tetragonal intermetallic Fe2Pt(102) surface (I4/mmm, tetragonal); r²SCAN; surface energy 1.9 J m-2
Hf2NbAl (Fm-3m), (331) surface; r²SCAN; electron work function 4.0 eV
hexagonal intermetallic Mn3Al10 (P63/mmc, hexagonal); r²SCAN; maximum magnetic moment on an individual atom 2.35 Bohr magnetons; saturation magnetization 0.00 T; magnitude of the spin polarization at the Fermi level 0.00 %; ferromagnetic stabilization energy relative to the lowest competing magnetic order -35 meV per magnetic atom
RuNbO4 (C2/m), no spin; r²SCAN; mean atomic volume 11 Å3/atom
rhombohedral Hg3Ga2S6 (mercury gallium sulfide) (R3, rhombohedral); r2SCAN+rVV10, quasi-harmonic to first order; r²SCAN orientation-averaged coefficient of linear thermal expansion at 300 K 8.2 ppm/°C; average linear thermal expansion coefficient from 300 to 1000 K calculated with r2SCAN 8.9 ppm/°C; average Grüneisen parameter at 300 K (r2SCAN) 0.63; r2SCAN thermal pressure coefficient at 300 K 1.00 MPa/K
tetragonal GeTe2 (I-42d, tetragonal); HSE06, with r2SCAN's spin-orbit correction; calculated cell absorber Eg 0.62 eV; vs experiment: GeTe2 (phase not stated): optical gap 0.81 eV (film, annealed at 160 °C, partly crystallised, Tauc plot)
orthorhombic LaMn4Si2 (lanthanum manganese silicide) (Cmmm, orthorhombic); r²SCAN; magnetic moment 0.0 μB/atom
half-Heusler PrPdBi; r²SCAN (remark: 4f levels left out); calculated band gap 0.2 eV
orthorhombic TiTaSi (titanium tantalum silicide) (Fmmm, orthorhombic), (131) face; r²SCAN; electron work function 4.3 eV
cubic DyP (dysprosium phosphide) (Fm-3m, cubic); r²SCAN; formation energy -1.9 eV/atom
rhombohedral TlSr2SbO6(0001) surface (R-3, rhombohedral); r²SCAN; surface energy 1.2 J m-2
hexagonal SrZrNi2As2 (strontium zirconium nickel arsenide) (P63/mmc, hexagonal); r2SCAN+rVV10; formation energy -1.0 eV/atom
cubic BiCu6O8Br (Fm-3m, cubic); r2SCAN+U; maximum magnetic moment on an individual atom 0.65 Bohr magnetons; saturation magnetization 0.00 T; ferromagnetic stabilization energy relative to the lowest competing magnetic order -35 meV per magnetic atom
cubic V4SiTe4S4 (F-43m, cubic); r²SCAN (remark: not an altermagnet, but too close in energy to one to be ranked); current spin polarization along the optimal direction 0.00 %; maximal altermagnetic spin-splitting energy 0.00 eV; average AM spin splitting 0.000 eV
trigonal KNaSO4 (P3m1, trigonal); derived from r2SCAN and from the RPA on formation and cohesion (on r2SCAN's orbitals); RPA correction to the DFT formation energy -0.01 eV/atom
Sc4PdZn3 (Im-3m); the RPA on formation and cohesion (on r2SCAN's orbitals); energy of formation from the elements within the RPA -0.51 eV/atom; RPA cohesive energy 3.34 eV/atom
Mn3FeAl4 (P4/mmm); r²SCAN; modulus of elasticity in shear 69 GPa; Young's modulus E 170 GPa
Ti5Ni3 (P4/mmm); r2SCAN+rVV10 (remark: the magnetic order is undecided); maximum magnetic moment on an individual atom 0.33 Bohr magnetons; saturation magnetization 0.00 T; magnitude of the spin polarization at the Fermi level 0.00 %; ferromagnetic stabilization energy relative to the lowest competing magnetic order -3 meV per magnetic atom
monoclinic Cu2Te3 (copper telluride) (C2/m, monoclinic), (113) face; r2SCAN+rVV10; surface energy 0.4 J m-2
tetragonal intermetallic Ta4MoFe (P4/mmm, tetragonal); r²SCAN; mean atomic volume 16 Å3/atom
K2Cu(CO3)2 (Fdd2); r2SCAN+rVV10; mean atomic volume 14 Å3/atom; vs experiment: volume 14.11 Å³/atom (diffraction)
monoclinic Ag3F8 (silver fluoride) (P21/c, monoclinic), (11-1) face; r²SCAN; surface energy 0.2 J m-2
CrVO4-III; DFT (HSE06); HSE06 starting-point band gap for G0W0 3.79 eV
SrCl2F8 (I422); r2SCAN+rVV10; mean atomic volume 15 Å3/atom
Mn2Pd5Sn (Pbam), (041) surface; r²SCAN; surface energy 1.4 J m-2
O3-NaScO2; revTPSS; formation energy -2.9 eV/atom
Be2TeSe (P-4m2); derived from G0W0@HSE06; G₀W₀ quasiparticle gap opening relative to HSE06 0.76 eV
monoclinic In2V2O7 (indium vanadium oxide) (C2/m, monoclinic); r2SCAN+U; crystallographic density Dx 5.02 g cm⁻³; formation energy ΔEcp relative to the most competing phases 26 meV atom⁻¹
hexagonal CsMgCl3(10-10) surface (P63/mmc, hexagonal); r²SCAN; surface energy 0.1 J m-2
rhombohedral ordered ScTe0.5S0.5(01-18) surface (R3m, rhombohedral); r²SCAN; surface energy 0.8 J m-2
rhombohedral Ca7Hf(BO3)6 (R-3, rhombohedral); derived from the RPA on formation and cohesion (on r2SCAN's orbitals); random-phase approximation (RPA) formation energy E_f normalized per O atom -5.63 eV
Ti2VO4 (Fdd2); HSE06; maximum magnetic moment on an individual atom 2.07 Bohr magnetons; saturation magnetization 0.77 T